DFT results

Crystal & Symmetry & System & Method & Remark & E_vac − E_VBM [eV] & observed \\
\hline
Al2CS & R3m & (11-20) facet, 3.5 Å thick film & DFT-PBEsol & - & 4.94 & - \\
Zn3CdCl8 & R-3m & sheet, 2 layers & HSE06@PBE & - & 8.74 & - \\
ZrTi2SnS8 & P2 & two-dimensional structure, 2-layer stack & DFT-HSE06 & doubtful: the cells may differ in a second way, such as a distortion that only some of them made, so their differences needn't come from the stated change & 6.81 & - \\
wurtzite AlSb & P63mc & (10-10) surface, 3.8 Å film & DFT-PBEsol & - & 5.25 & AlSb (phase not stated): ionisation energy 5.22 eV (photothreshold) \\
BiSc2N3 & Immm & (010) surface, 7.2 Å film & DFT-HSE06 & - & 3.72 & - \\
ZrGeO4 & C2/m & (100) facet, 5.6 Å thick film & DFT-PBEsol & - & 6.55 & - \\
Be3ZnS2Se2 & R3m & (11-20) facet, 9.0 Å thick film & WC & - & 5.86 & - \\
HfSn3S6Se2 & - & two-dimensional structure & DFT-r2SCAN & - & 6.59 & - \\
GaS & - & As substituting for S in a sheet, 1 in 18 & DFT-PBEsol & - & 5.84 & - \\
ordered InAs0.8Sb0.2 & I-4m2 & (100) facet, 8.8 Å thick film & DFT (LDA) & - & 4.86 & - \\
4H-ZnSe & P63mc & (10-10) surface, 3.4 Å film & HSE06@PBE & - & 6.49 & ZnSe (F-43m): ionisation energy 6.7 eV (approximate) \\
ordered GaP0.5As0.25Sb0.25 & R3m & (11-20) facet, 6.0 Å thick film & DFT-PBEsol & - & 5.08 & - \\
chalcopyrite CuAlS2 & I-42d & (110) surface, 3.8 Å film & DFT-PBE & - & 5.92 & - \\
ordered Hf0.5Zr0.5O2 & P21/m & (010) facet, 5.4 Å thick film & HSE06@PBE & - & 7.77 & - \\
Ge2N2O & Cmc21 & (010) surface, 5.8 Å film & DFT-PBE & - & 6.40 & - \\
cubic AlAs & - & (110) facet, 10.1 Å thick film & DFT (LDA) & - & 5.52 & AlAs (F-43m): ionisation energy 6 eV \\
1T-HfS2 & P-3m1 & sheet, 3 layers & DFT (LDA) & - & 6.50 & - \\
15R-ZnS & R3m & (11-20) facet, 5.7 Å thick film & DFT-PBEsol & - & 6.13 & ZnS (phase not stated): ionisation energy 7.5 eV \\
In3Al2GaSe6 & - & two-dimensional structure & DFT-r2SCAN & doubtful & 6.47 & - \\
rhombohedral BiAlO3 & R3c & (11-20) surface, 5.4 Å film & DFT-r2SCAN & - & 4.65 & - \\
alpha-quartz GeO2 & - & (0001) facet, 7.7 Å thick film & rev-vdW-DF2 & - & 8.37 & - \\
YAlO3 & R-3c & (11-20) facet, 8.0 Å thick film & DFT-PBE & - & 6.36 & - \\
AlN & - & film, in (10-10) orientation,, thickness of about 14 Å, with substitution of the outermost Al by In & PBE+D3 & - & 4.69 & - \\
MgO & - & film, in (110) orientation,, slab thickness of about 7 Å & DFT-PBEsol & - & 4.64 & - \\
HfSiO4 & Pmn21 & (100) facet, 6.0 Å thick film & DFT-r2SCAN & - & 7.45 & - \\
GaSe & - & neutral V_Se in a sheet, simulation box of 36 atoms & DFT-PBE & - & 5.46 & - \\
Na3As-type Na3P & - & (0001) facet, 8.8 Å thick film & DFT-r2SCAN & - & 2.69 & - \\
ordered In0.5Al0.5P0.5Sb0.5 & R3m & (11-20) facet, 4.3 Å thick film & revPBE & - & 5.28 & - \\
orthorhombic GeSe & - & two-dimensional structure, 3-layer stack & DFT (LDA) & - & 4.91 & GeSe (orthorhombic layered, Pnma): ionisation energy 5.48 eV (XPS) \\
beta-Si3N4 & - & (0001) facet, 4.4 Å thick film & HSE06@PBE & - & 6.74 & - \\
matlockite-type BaFI & P4/nmm & (100) surface, 9.2 Å film & RPBE & - & 5.11 & - \\
anti-Ruddlesden-Popper Ca4P2O & - & (100) facet, 11.3 Å thick film & r²SCAN+rVV10 & - & 3.00 & - \\